Calculated properties

formula	symmetry	system	theory	remark	result	experiment
AuK5Cl4	#12	(100) slab, 12.9 Å slab	HSE06 hybrid DFT	-	ionisation energy 3.88 eV	-
ZnTe	#21	-	r2SCAN meta-GGA	-	median optical transition energy 3.872 eV	-
MgHg4Se5	I-4m2	-	DFT (PBEsol)	-	V/N 28.4 A^3/atom	-
BeMg5S3Te3	#8	-	rSCAN	doubtful: it includes the strain energy of another functional's geometry	E_f -1.23 eV atom⁻¹	-
Co2RuGeSi2	#99	-	PET-OMat-S (machine-learned potential)	-	C44 46.43 GPa; ν_H 0.379; polycrystalline longitudinal sound velocity 5.456 km/s; isotropic aggregate V_S 2.411 km/s; Debye temperature (elastic) 353.3 K	-
Rb2PdI2Br4	I4/mmm	neutral I-on-Br antisite, 36-atom cell	PBEsol+DMFT	-	largest persistent d-electron local moment in the paramagnet 0.019 Bohr magnetons; max. instantaneous d moment 0.870 Bohr magnetons	-
AuYGe	#36	-	r²SCAN+SOC	-	calculated electronic band gap 0.00 eV	AuYGe (P63mc): band gap = 0 eV (a metal, no gap)
Ni2Y7Te2	#44	-	DFT (PBEsol)	-	E_f -0.70 eV atom⁻¹	-
Mn2SrF6	#12	-	HSEsol	not the ground state	magnetization M 1.11 μB/atom	-
RuRhCo	I4mm	(110) surface, 9.3 Å film	HISS	-	electronic DOS in a window of about ±0.2 eV centered on the Fermi energy 0.396 states/eV per atom; spin polarization around the Fermi energy -32.14 %	-
FePt3Cu2	Cmmm	-	DFT (PBEsol)	-	magnetization M 0.66 μB/atom	-
Ga3Ag3Mg	#148	(10-11) slab, 12.2 Å slab	r²SCAN+D3(BJ)	-	calculated electronic band gap 0.00 eV	-